Calculated properties

- potassium niobium sulfide (KNbS2) (P-6m2): PET-MAD-S 1.6 (machine-learned potential) single-crystal elastic constant C44 40.69 GPa, polycrystalline Poisson's ratio ν (Hill average) 0.239, longitudinal sound velocity vl (polycrystalline) 5.830 km s⁻¹, isotropic aggregate VS 3.413 km s⁻¹, elastic Debye temperature θD 414.1 K
- yttrium scandium platinum silicide (Y3Sc3PtSi2) (P-62m): GGA-PBEsol V/N 22.0 Å³/atom
- Cd3SbBr2Cl (Pm): HSE06 hybrid DFT theoretical Eg 1.33 eV
- lutetium scandium indium nitride (LuScIn2N4) (P2/m): PET-OMAD-S (machine-learned potential) V/N 12.3 Å³/atom
- intermetallic Hf2Ni (I4/mcm): r2SCAN meta-GGA V/N 17.7 Å³/atom [measured: volume 17.95 Å³/atom (diffraction)]
- FrPdSe2 (Cmcm): GGA-PBEsol D(E) averaged from about 0.2 eV below to about 0.2 eV above EF 0.843 states/eV per atom
- intermetallic NiLi (Pm-3m): BEEF-vdW (remark: without LO-TO splitting) maximum zone-center phonon frequency (no LO-TO splitting) 441 cm^-1
- NaPS2 (C2/c): PET-OMat-S (machine-learned potential) enthalpy of formation -0.58 eV atom⁻¹